First-principles data

formula & symmetry & case & method & remark & ΔH_f [eV/atom] & observed \\
\hline
K3BrI2 & P-3m1 & - & DFT-PBE & - & -1.67 & - \\
Zr2GeSiO8 & Imm2 & - & DFT (r2SCAN) & - & -2.87 & - \\
inverse perovskite InLa3N & - & - & MACE-MPA-0 (machine-learned potential) & - & -0.90 & - \\
CdCrSe2 & R3m, no. 160 & - & DFT-PBEsol & - & -0.25 & - \\
Co2Si-type GeNi2 & - & - & SevenNet-l3i5 (machine-learned potential) & - & -0.33 & formation enthalpy -110.1 kJ/mol \\
beta-GaS & P63/mmc & sheet, 1 layer & SevenNet-0 (machine-learned potential) & doubtful: it includes the strain energy of another functional's geometry & -0.65 & - \\
Al7P3Sb4 & C2, no. 5 & - & DFT-PBE & - & -0.34 & - \\
cubic CTa & - & - & optB88-vdW & doubtful: it includes the strain energy of another functional's geometry & -0.68 & formation enthalpy -144.1 kJ/mol (compiled thermochemical value) \\
W2Se3Te & P21/m & - & optB86b-vdW & doubtful: it includes the strain energy of another functional's geometry & -0.40 & - \\
AsCs2H4O8P & Pm, no. 6 & - & DFT (r2SCAN) & - & -1.71 & - \\
Hf2Se3Te3Zr & Cm, no. 8 & 2D slab, 1-layer-thick film & PET-MAD-S 1.6 (machine-learned potential) & doubtful: it includes the strain energy of another functional's geometry & -1.27 & - \\
MgZnAl4O8 & F-43m & - & DFT-PBEsol & - & -2.88 & - \\